Calculated properties

crystal & symmetry & case & theory & remark & result & observed \\
\hline
rubidium hexafluorostannate & P-3m1, no. 164 & rubidium-site potassium, 1 of 6 replaced & HSE06@PBE & - & theoretical maximum gap around the Fermi energy 7.846 eV; theoretical electronic gap between occupied and empty levels 7.846 eV & - \\
MoO3 & Cmcm & - & HSE06@PBE & - & theoretical electronic band gap 3.0 eV & MoO3 (orthorhombic layered, Pnma): band gap = 3.0 eV \\
CdSe & Cmc21 & under -0.8% of biaxial strain in the (11-20) plane & PBEsol & - & lattice parameter a 4.334 angstrom; b 7.402 angstrom; cell parameter along the c axis 6.975 angstrom & - \\
Ga2TeSe & P3m1 & sheet, 2 layers & HSE06@PBE & - & theoretical direct band gap 1.680 eV & GaTe0.5Se0.5 (alloy, monoclinic, C2/m): band gap = 1.8 eV (nanostructure, photoluminescence) \\
BiSbSeTe2 & P2/m, no. 10 & - & rev-vdW-DF2 & - & incompressibility 32 GPa & - \\
cubic K2SiF6 & Fm-3m & (110) surface, 5.7 Å film & PBE & - & electron affinity χ 1.5 eV & - \\
chromium tribromide & - & free-standing 2D crystal & revPBE & - & total magnetic moment per atom 0.8 μB per atom & - \\
iron monoaluminide & - & (110)-oriented film, thickness ≈ 8 Å, Ti substituted for the outermost Al & PBE & doubtful & electronic density of states near the Fermi level (within about 0.2 eV) 1.075 states/eV per atom & - \\